First-principles data

PET-OMAD-S (machine-learned potential) predicts that Na₃Ag₃As₂ (space group R-3m) ([1-100] axis strained uniaxially by +2.4%) has a ΔE vs. the undeformed cell of 1.333 meV atom⁻¹ and a uniaxial normal stress (compression negative) of 0.775 GPa.

r²SCAN gives C₃₁H₁₆Br₂N₉ (space group P-1) (3 GPa) (remark: doubtful: the gap is so narrow that the bands may be crossed or inverted) a calculated electronic band gap of 0.10 eV.

MS0 predicts that Fe2TlTe3 (space group Cmcm) (spins up-up-down-down) (remark: doubtful) has an energy difference E − E(ferromagnetic start) of -6.388 meV per Fe atom.

GGA-PBEsol gives Ag₃BiSe₄ (space group P-43m) a lowest Γ-point phonon frequency excluding acoustic modes (imaginary reported as negative) of 24.48 1/cm.

DFT-LDA gives a sheet of Hf2S3Se a calculated electronic band gap of 0.82 eV.

r²SCAN predicts that CrB-type vanadium monoboride has a density of states within about 0.2 eV of the Fermi energy of 0.288 states/eV per atom and a mean magnitude of the group velocity on the Fermi surface of 4.146 10⁵ m/s.

r²SCAN predicts that VSn₂O₆ (space group P4₂/mnm) (remark: not the ground state) has an onset energy of strong light absorption (abs. coeff. 10/μm) of 2.776 eV, a power reflection coefficient at 589 nm of 18.72 %, a refractive index at a wavelength of 589 nm of 2.525, an extinction coefficient at 589 nm of 0.001, a refractive index at a wavelength of 193 nm of 1.869 and an extinction coefficient at 193 nm of 1.186.

DFT-LDA gives TiIrCoAl (space group F-43m) a magnetic moment per atom of 0.22 Bohr magnetons per atom.

GGA-PBEsol gives CdFeC₂O₆ (space group R-3) (AFM, alternating (0001) planes) a largest atomic spin magnetic moment of 3.483 Bohr magnetons.

MACE-MPA-0 (machine-learned potential) predicts that Ir3Au (space group I4/mmm) (remark: without LO-TO splitting) has a highest optical phonon frequency at Γ of 154 1/cm.

HSEsol gives Lu4AuCu2Ga (space group R-3m) (on the lattice of Sc4AuCu2Ga) a density of states within about 0.2 eV of the Fermi energy of 0.499 states/eV per atom.

r²SCAN gives SnV₂S₅Te (space group P3m1) ((0001) biaxial strain, ε∥ = +1.5%, ε⊥ = 0) a density of states within about 0.2 eV of the Fermi energy of 0.168 states/eV per atom, a spin polarisation near the Fermi level of 80.14 % and a largest atomic spin magnetic moment of 1.307 Bohr magnetons.

TPSS predicts that CrIr₃ (space group Pm-3m) ([111] axis strained uniaxially by +0.75%) has a density of states within about 0.2 eV of the Fermi energy of 0.712 states/eV per atom, a mean magnitude of the group velocity on the Fermi surface of 5.740 10⁵ m/s, a spin polarisation near the Fermi level of 42.25 %, a largest atomic spin magnetic moment of 1.845 Bohr magnetons, a ΔE vs. the undeformed cell of 1.535 meV atom⁻¹ and a uniaxial normal stress (compression negative) of 4.824 GPa.

HSE gives SrAu₂SnSe₄ (space group I222) (2 GPa) a calculated electronic band gap of 1.18 eV.

GGA-PBEsol predicts that HgMn₆Te₇ (space group I-4m2) (with the lattice vectors of HgZn₆Te₇) has a density of states within about 0.4 eV of the Fermi energy of 0.657 states/eV per atom, a spin polarisation near the Fermi level of -49.43 % and a largest atomic spin magnetic moment of 4.146 Bohr magnetons.

GFN1-xTB (tight binding) gives Nb₂WMoSe₈ (space group Pmm2) ([100] axis strained uniaxially by +1.5%) (remark: doubtful: it relaxed to a cell whose proportions differ from the given one's by over 8%) a density of states within about 0.4 eV of the Fermi energy of 0.569 states/eV per atom, a ΔE vs. the undeformed cell of 1.442 meV atom⁻¹ and a uniaxial normal stress (compression negative) of 1.537 GPa.

r²SCAN+SOC gives In₂LaPt (space group Cmcm) a density of states within about 0.2 eV of the Fermi energy of 0.603 states/eV per atom.

DFT-LDA gives Fe2Sn (space group P-3m1) a magnetic moment per atom of 1.35 Bohr magnetons per atom.

HSE predicts that anatase titanium(IV) oxide ([100] axis strained uniaxially by -0.5%) has a calculated min. direct gap of 4.064 eV, a median optical transition energy E_med of 8.065 eV, a ΔE vs. the undeformed cell of 0.244 meV atom⁻¹ and a uniaxial normal stress (compression negative) of -1.271 GPa. In the lab, unstrained TiO2 (anatase, I41/amd) shows a smallest direct gap of 3.98 eV (experiment quoted from earlier work).

r²SCAN+D3(BJ) predicts that Ge₂S₃H₂ (space group R-3) (4.5 GPa) has a mean atomic volume of 17.1 A^3/atom.

DFT-LDA gives Cu₂ZnGeTe₄ (space group Ama2) (remark: doubtful: it includes the strain energy of another functional's geometry) an E_f of -0.08 eV per atom.

GGA-PBEsol predicts that Na2ThAs2 (space group P-3m1) (on the lattice of Na2ThP2) has a C33 of 85.27 GPa, a C44 of 29.28 GPa, a polycrystalline Poisson's ratio ν (Hill average) of 0.300, a polycrystalline P-wave velocity of 4.205 km s⁻¹, a polycrystalline shear wave velocity of 2.249 km s⁻¹ and a Debye temperature (elastic) of 259.2 K.

PET-OMat-S (machine-learned potential) predicts that CaInVF6 (space group P312) (+1% uniaxial strain along [0001]) has a mean atomic volume of 18.7 A^3/atom.

r²SCAN predicts that Mg₃La₄Ge (space group P4/mmm) ((110) biaxial strain, ε∥ = +1.5%, ε⊥ = 0) has a mean distance to the closest neighbouring atom of 3.322 Å, a minimum first-shell distance around Mg of 3.435 Å and a longest Mg bond length in the first coordination shell of 4.022 Å.

r²SCAN gives La₄In₅Te₁₃ (space group Pbam) an E_f of -1.06 eV per atom.

HSE gives In₂BAl₂P₅ (space group I-4m2) (remark: doubtful: it includes the strain energy of another functional's geometry) an E_f of -0.30 eV per atom.

DFT-LDA gives manganese ditelluride (MnTe₂) (space group Fd-3m) a magnetic moment per atom of 0.97 Bohr magnetons per atom.

HSE12 gives CaO2 (space group Fm-3m) (remark: doubtful: a missing or small moment may come from starting with too little spin, or none) a calculated electronic band gap of 0.00 eV.

GGA-PBEsol gives Cu2CoHfSe4 (space group I-42m) a density of states within about 0.2 eV of the Fermi energy of 0.394 states/eV per atom, a spin polarisation near the Fermi level of -96.41 % and a largest atomic spin magnetic moment of 1.989 Bohr magnetons.

r²SCAN gives Ti4RuAu (space group P4/mmm) (+1.2% uniaxial strain along [001]) a power reflection coefficient at 589 nm of 60.12 %, a refractive index at a wavelength of 589 nm of 3.900, an extinction coefficient at 589 nm of 3.887, a refractive index at a wavelength of 193 nm of 1.221 and an extinction coefficient at 193 nm of 2.459.

MACE-MPA-0 (machine-learned potential) predicts that MnNi₆Cu (space group P4/mmm) has a C44 of 119.4 GPa, a polycrystalline Poisson's ratio ν (Hill average) of 0.289, a polycrystalline P-wave velocity of 5.829 km s⁻¹, a polycrystalline shear wave velocity of 3.173 km s⁻¹ and a Debye temperature (elastic) of 469.6 K.

HSE predicts that stibivanite (Sb₂VO₅) (space group C2/c) (AFM, alternating (001) planes) has a magnetic moment per atom of 0.00 Bohr magnetons per atom.